First-principles data

formula, symmetry, case, theory, remark, result, experiment
InGaAlAs3 (indium gallium aluminum arsenide), No. 156, -, GGA-PBEsol, -, wavenumber of the lowest-lying optical phonon at the Brillouin zone centre (negative if imaginary) 42.98 cm^-1, -
La4Zn2Ga intermetallic, No. 166, -, r²SCAN, -, bulk modulus B0 40 GPa, -
alpha-MoB2, -, uniaxial strain ε = -1% along [1-100], PET-OMAD-S (machine-learned potential), -, cell volume per atom 8.6 A^3/atom, unstrained MoB2 (P6/mmm): volume 8.27 Å³/atom (diffraction)
Mg5HgS4Se2, P3m1, -, DFT-LDA, -, mh* (harmonic average over directions) 0.447 m_e, -
InAl3BAs5, No. 160, +2.25% shear deformation between [11-20] and [1-100], GGA-PBEsol, "doubtful: the k-mesh, or the interpolation on it, may be too coarse", strain energy per atom 0.979 meV per atom; tangential stress 0.733 GPa, -
In3PtAu2 intermetallic, No. 123, lattice fixed to that of Mg3PtAu2, GGA-PBEsol, -, mean distance to the closest neighbouring atom 2.773 Å; In-site bond length averaged over the 14 nearest neighbours 2.969 Å, -
KLaSn2O6, P4/mmm, +2.4% uniaxial strain along [100], vdW-DF-cx, doubtful, mh* (harmonic average over directions) 1.797 m_e, -
CoCuAuNi2, P4mm, -, HSE, doubtful: the cell isn't fully relaxed, magnetic moment 0.83 μ_B/atom, -
hexagonal Pd2Ge, P-62m, -, GGA-PBEsol, -, bulk modulus B0 181 GPa, -
AgBC4PN3, R3m, -2.4% uniaxial strain along [11-20], PET-OMat-S (machine-learned potential), -, "strain energy per atom -0.355 meV per atom; uniaxial stress (+ tensile, − compressive) -0.149 GPa", -
WNb2Cr2N5, Imm2, -, MACE-MPA-0 (machine-learned potential), -, formation energy per atom -0.54 eV atom⁻¹, -
NiPdGe2 (nickel palladium germanide), No. 11, -, r²SCAN, -, density ρ 8.955 g/cm^3; mean distance to the closest neighbouring atom 2.453 Å; unit-cell parameter a 4.968 Å; lattice parameter b 3.365 Å; lattice constant c 6.886 Å; conventional unit-cell parameter β 90.07 degrees, -